Simulation summary

BaIn2Te4 (Cccm), carriers: holes / HSE06 with spin-orbit coupling where it matters, averaged at 300 K, over all directions / avg. m$_h$* at the HSE06 level 0.44 m0
InBi$_3$S$_6$ (R3m) / r2SCAN+rVV10 / magnetic moment 0.00 μB/atom
PbCo$_4$Th (I$\bar{4}$m2) / r²SCAN / magnetic moment 1.01 μB/atom
Zn$_4$Pd$_2$Ca (P4$_2$/mnm) / r²SCAN / mass density 7.27 g/cm^3 / signed distance to the hull of all other phases (positive above) 17 meV/atom / E$_{coh}$ per atom 2.82 eV atom⁻¹ / density of states at the Fermi energy 0.31 per eV per atom
Sr$_2$Ba$_2$NaSiS$_4$ (P$\bar{4}$), Vac$_{\mathrm{S}}^{0}$ center, at the S-rich extreme / r²SCAN / formation enthalpy 5.03 eV
V$_3$Ba$_5$O$_{12}$F apatite(10$\bar{1}$2) surface / r²SCAN / E$_{surf}$ 0.63 J m⁻²
HfZrSe4 (P-3m1) / r2SCAN+rVV10 / mass density 6.38 g/cm^3 / signed distance to the hull of all other phases (positive above) 1 meV/atom / E$_{coh}$ per atom 5.47 eV atom⁻¹
As$_4$S$_3$ (Pnma) / HSE06+D3 / volume per atom 24.3 Å³/atom; vs measured: volume 26.08 Å³/atom (diffraction)